Ag5Au4Al (P-1) / r²SCAN / V/N: 17.1 Å^3/atom
epsilon-niobium(III) nitride / r²SCAN / V/N: 10.8 Å^3/atom; vs experiment: NbN (Fm-3m): volume = 10.52 Å³/atom (diffraction)
Sr3IrO6 (P1) / r²SCAN / V/N: 14.2 Å^3/atom
Tm5Ir4Ge10 (P4/mbm) / r²SCAN / V/N: 18.6 Å^3/atom
Cu2RhO2(SeO4) (C2/c) / r²SCAN / V/N: 11.1 Å^3/atom
Pt5Ag (Cmmm) / r²SCAN / V/N: 15.5 Å^3/atom
MgCr3Am4O12 (P-1) / r2SCAN+U / V/N: 11.4 Å^3/atom
HgAl2GeI8 (C2/m) / r2SCAN+rVV10 / V/N: 41.1 Å^3/atom
La6CoCu2 (P2_1/c) / r²SCAN / V/N: 29.9 Å^3/atom
CrCo6Ga5 (Cmmm) / r²SCAN / V/N: 11.7 Å^3/atom
Li3Ni4Ge4 (I-43m) / r²SCAN / V/N: 15.8 Å^3/atom
C5H6F6O2 (P1) / r2SCAN+rVV10 / V/N: 9.0 Å^3/atom; vs experiment: volume = 10.01 Å³/atom (283 K, diffraction)